According to r²SCAN, rhombohedral Mg₂Zn₃S₃Se₂ (R3m) has a lowest optical phonon frequency at Γ (imaginary shown as negative) of 35.77 cm^-1, an average lattice thermal conductivity at room temperature of 9.956 W m⁻¹ K⁻¹, a κph(300 K) perpendicular to the c axis of 11.71 W m⁻¹ K⁻¹ and a directionally averaged lattice thermal conductivity at room temperature without isotope scattering of 10.39 W m⁻¹ K⁻¹.
According to HISS, TiAl2 (P6222) has a lowest optical phonon frequency at Γ (imaginary shown as negative) of -107.1 cm^-1.
According to rev-vdW-DF2, trigonal selenium (P3₁21) has a lowest optical phonon frequency at Γ (imaginary shown as negative) of 122.0 cm^-1, an average lattice thermal conductivity at room temperature of 2.736 W m⁻¹ K⁻¹, a lattice thermal conductivity κL along c at room temperature of 4.961 W m⁻¹ K⁻¹ and a directionally averaged lattice thermal conductivity at room temperature without isotope scattering of 2.789 W m⁻¹ K⁻¹. Experimentally, Se (P3121) has a thermal conductivity of 0.02 W/(cm K) (hexagonal, 300 K) and a thermal conductivity of 4.52 W/(m K) (along c, 300 K, recommended value from a compilation of measurements).
According to PET-OMAD-S (machine-learned potential), tetragonal Mg₃BeN₂O (P4/mmm) has a lowest optical phonon frequency at Γ (imaginary shown as negative) of 180.8 cm^-1, an average lattice thermal conductivity at room temperature of 14.69 W m⁻¹ K⁻¹, a κph(300 K) perpendicular to the c axis of 17.60 W m⁻¹ K⁻¹, a lattice thermal conductivity κL along c at room temperature of 8.882 W m⁻¹ K⁻¹ and a directionally averaged lattice thermal conductivity at room temperature without isotope scattering of 15.25 W m⁻¹ K⁻¹.